Simulation summary

1. Au₃BiInSb (No. 11): MACE-MPA-0 (machine-learned potential) bulk modulus 47 GPa
2. Ca2ZnGe2O7 (P-421m): MACE-MPA-0 (machine-learned potential) average volume per atom 14 Å^3/atom; vs experimental value: volume 13.66 Å³/atom (diffraction)
3. AuPd₃ (No. 65), under an applied pressure of 6 GPa: MS2 D(E) averaged from about 0.2 eV below to about 0.2 eV above EF 1.402 states/eV per atom, average band velocity magnitude at EF 2.875 10⁵ m/s
4. C2H8ClN5O (P-1), -3% uniaxial strain along [001]: optB86b-vdW (remark: doubtful) electron effective mass m* 4.36 m_0